DFT results

* zincblende SiGe: LAK (remark: without LO-TO splitting) maximum zone-center phonon frequency (no LO-TO splitting) 412 cm⁻¹ [experimental value: Si0.5Ge0.5 (diamond-type random alloy, Fd-3m): highest zone-centre phonon 490 cm⁻¹ (film, 300 K, Raman scattering)]
* NaNO2 (space group Imm2), -0.8% uniaxial strain along [010]: GW (G0W0@PBE) calculated Eg^dir 6.807 eV [experimental value: unstrained NaNO2 (Imm2): optical gap 3.14 eV (293.15 K, optical absorption edge)]
* AlHf2NbO8 (space group I-4): r2SCAN meta-GGA lattice parameter a 4.930 Å, length of lattice vector c 10.39 Å, calculated density 7.955 g/cm³, average nearest-neighbor distance 1.889 Å
* cubic BaTiO₃: rigid-ion Morse (force field) volume per atom 12.8 Å³/atom [experimental value: volume 12.86 Å³/atom (diffraction)]
* trigonal WMoSe₃Te (space group P3m1), uniaxial [0001] strain of -2.4%, laterally clamped: HSE06 hybrid DFT calculated Eg^dir 1.841 eV
* SiTi (space group Fm-3m), -1% biaxial strain in the (001) plane: DFT-LDA volume per atom 15.3 Å³/atom
* trigonal manganese iron selenide MnFe₅Se₆ (space group P3̄m1), +2.4% (0001) biaxial strain, out-of-plane dimension fixed: DFT-LDA magnetic moment 0.47 μB per atom
* trigonal LiSbTe₂ (space group P3̄m1): MACE-MPA-0 (machine-learned potential) lowest zone-centre optic mode frequency (negative when imaginary) 66.86 cm⁻¹
* orthorhombic Ta-Mn-Zn compound TaMn₃Zn₄ (space group Cmmm), +0.75% isotropic strain within the (100) plane: DFT (PBEsol) lattice parameter a 7.137 Å, b 11.01 Å, length of lattice vector c 2.745 Å, calculated density 9.348 g/cm³, average nearest-neighbor distance 2.587 Å, shortest Ta–neighbor distance in the first coordination shell 2.604 Å
* trigonal cadmium mercury zinc sulfide CdHgZnS₃ (space group P3m1), +1% isotropic strain within the (0001) plane: DFT (PBE) volume per atom 24.6 Å³/atom
* HfGeO4 (space group Cmmm): DFT (PBE) formation energy -2.45 eV atom⁻¹
* Heusler TiFe2Sn (space group Fm-3m): vdW-DF-cx (remark: doubtful: the pseudopotential, basis or grid may have caused an error) lowest zone-centre optic mode frequency (negative when imaginary) 254.7 cm⁻¹